Within DFT (r2SCAN), Ni2SnSb [P-6m2] is found to have a DOS within ~0.4 eV of E_F of 0.449 states/eV per atom.

Within revPBE0+SOC, Cd4Zn3Se7 [R3m] is found to have a theoretical energy band gap of 2.22 eV.

La3PAs2 [Immm] was studied in DFT (r2SCAN), where its enthalpy of formation equals -1.84 eV/atom.

TiHf4 [R-3m] (on the lattice of TiTa4) was studied in DFT (PBEsol), where its average nearest-neighbour interatomic distance equals 2.785 angstrom and its average of the 8 shortest interatomic distances from the Hf site equals 2.835 angstrom.

Within SevenNet-0 (machine-learned potential), BaSbO3 [R-3] (-2.25% (11-20) biaxial strain, out-of-plane dimension fixed) (remark: without LO-TO splitting) is found to have an ω_max(Γ) of 479 cm-1. As measured, unstrained BaSbO3 (breathing-distorted cubic perovskite, Fm-3m) has a highest zone-centre phonon of 672 cm⁻¹ (powder, Raman scattering).

TiCoSi [P-62m] was studied in DFT (PBEsol), where its bulk resistivity at room temperature equals 98.1 micro-ohm cm.

Ta2Al [P6_3/mmc] was studied in rev-vdW-DF2, where its minimum optical phonon frequency ω_min at the Γ point (imaginary modes negative) equals 24.11 cm-1.

Within hybrid DFT (HSE06), SrCa2Se3 [P-3m1] (on the lattice of SrCa2S3) is found to have a theoretical direct gap E_g,dir of 3.670 eV.